First-principles data

Task: estimate the DFT-HSE06 result for In₂Se (indium(I) selenide) (No. 42) (at p = 3 GPa).
Answer: calculated VBM–CBM gap 0.0 eV

Q: What does rVV10 give for Y3CoAl3Si2 (P-62m) (+4.5% shear strain between [0001] and [1-100])?
A: The DOS within ~0.2 eV of EF is 0.300 states/eV per atom, the strain energy is 11.66 meV per atom and the σ_shear is 4.369 GPa.

Task: estimate the vdW-DF-cx result for ordered NbMnRuAl₀.₇₅Ga₀.₂₅ (No. 215) (remark: doubtful: it includes the strain energy of another functional's geometry).
Answer: formation enthalpy -0.4 eV/atom

Q: What does DFT (LDA) give for KHSeO₃ (potassium hydrogen selenite) (No. 2) (remark: doubtful)?
A: The hole eff. mass (directional harmonic avg.) is 2.376 m_0.

Task: estimate the MACE-MPA-0 (machine-learned potential) result for Mg3Y2Co2 (C2/m).
Answer: mean atomic volume 21 A^3/atom

Q: What does BLYP give for Ga₄BPAs₄ (No. 44) ((100) plane strained biaxially by +1%)?
A: The strain energy is 1.978 meV per atom and the average in-plane stress (tensile positive) is 1.384 GPa.

Q: What does rVV10 give for C₂₆H₈Br₂F₁₄N₂O₄ (No. 2)?
A: The K0 is 14 GPa.

Q: What does N12 give for GaNb₄C₂ (No. 166) (under uniaxial strain of +2% in the [11-20] direction)?
A: The DOS within ~0.2 eV of EF is 0.425 states/eV per atom.

Task: estimate the rMS-RPBEl result for Al₃B₄P₅As₂ (No. 44) ((010) plane strained biaxially by -1.5%).
Answer: strain energy 5.822 meV per atom and average in-plane stress (tensile positive) -3.990 GPa

Q: What does rSCAN give for K₂Mg₂SbBi (No. 99)?
A: The calculated VBM–CBM gap is 1.3 eV.

Task: estimate the DFT-r2SCAN result for AlFeO₄ (No. 109).
Answer: DOS within ~0.4 eV of EF 0.120 states/eV per atom and largest on-site spin moment 2.271 Bohr magnetons

Task: estimate the r²SCAN+rVV10 result for Ni5Al6 (Immm).
Answer: DOS within ~0.4 eV of EF 0.389 states/eV per atom

Task: estimate the DFT-r2SCAN result for Y₆Mg₂N (No. 225) ((001) plane strained biaxially by -1.6%).
Answer: mean atomic volume 26 A^3/atom

Q: What does DFT-r2SCAN give for Pt₃PdGe₈ (No. 221)?
A: The DOS within ~0.4 eV of EF is 0.442 states/eV per atom.

Q: What does vdW-DF2 give for Hg₃Pb₂SeTe₄ (No. 71)?
A: The DOS within ~0.2 eV of EF is 0.400 states/eV per atom.

Task: estimate the DFT-PBEsol result for PdPtCoY₄ (No. 10).
Answer: formation enthalpy -0.6 eV/atom

Q: What does DFT-HSE06 give for MgAg₂Cl₂Br₂ (No. 65)?
A: The calculated minimum direct energy gap is 2.622 eV.

Q: What does DFT-r2SCAN give for CsGdSeS (P2/m)?
A: The K0 is 40 GPa.

Q: What does DFT-PBEsol give for Hg9Li (Pmmm)?
A: The calculated VBM–CBM gap is 0.0 eV.

Q: What does DFT-PBEsol give for orthorhombic lanthanum indate?
A: The mean atomic volume is 14 A^3/atom.
Measurements on LaInO3 (Pnma) find a volume of 13.97 Å³/atom (295 K, diffraction).

Q: What does rVV10 give for C10H14O4Pt (P-1) (-1.6% biaxial strain in the (001) plane)?
A: The calculated minimum direct energy gap is 2.285 eV.

Q: What does DFT-HSE06 give for RhPd₃La₄ (No. 2) ((001) plane strained biaxially by -2%)?
A: The mean atomic volume is 25 A^3/atom.

Task: estimate the DFT (LDA) result for ordered Zr₀.₅Ti₀.₅Ir₃ (No. 225) (under uniaxial strain of +1.6% in the [001] direction).
Answer: mean atomic volume 14 A^3/atom

Q: What does DFT-PBEsol give for ordered Ta₁.₅Nb₀.₅WAg (No. 25) (at p = 12 GPa)?
A: The DOS within ~0.2 eV of EF is 0.792 states/eV per atom.

Q: What does DFT-HSE06 give for ordered Mg₀.₂₅Cd₀.₂₅Hg₀.₅Se (No. 25)?
A: The calculated minimum direct energy gap is 1.057 eV.

Task: estimate the DFT-PBEsol result for Mn₅C₃ (No. 140).
Answer: lowest zone-centre optic mode frequency (negative when imaginary) 159.7 cm^-1

Task: estimate the PET-MAD-S 1.6 (machine-learned potential) result for ScYSe (No. 129).
Answer: formation enthalpy -1.2 eV/atom

Task: estimate the rev-vdW-DF2 result for ordered HfS₀.₅Se₁.₂₅Te₀.₂₅ (No. 156).
Answer: formation enthalpy -1.4 eV/atom

Task: estimate the B3PW91 result for ordered Hf₀.₅Ti₀.₅S₂ (No. 82).
Answer: calculated minimum direct energy gap 3.240 eV

Task: estimate the DFT-PBEsol result for YSiO (No. 166) (remark: doubtful).
Answer: average electronic part of the relative permittivity 10.69 and zero-frequency electronic refractive index (directional average) 3.269

Q: What does evGW0@r²SCAN give for C16H48Ge4Ga2P2 (P-1)?
A: The calculated VBM–CBM gap is 6.4 eV.

Task: estimate the DFT-PBEsol result for LiBSe₂ (No. 122).
Answer: onset energy of strong light absorption (abs. coeff. 10/μm) 3.710 eV, R(589 nm) 22.95 %, index of refraction at 589 nm 2.839, extinction coefficient k at 589 nm 0.000, index of refraction at 193 nm 2.293 and extinction coefficient k at 193 nm 2.308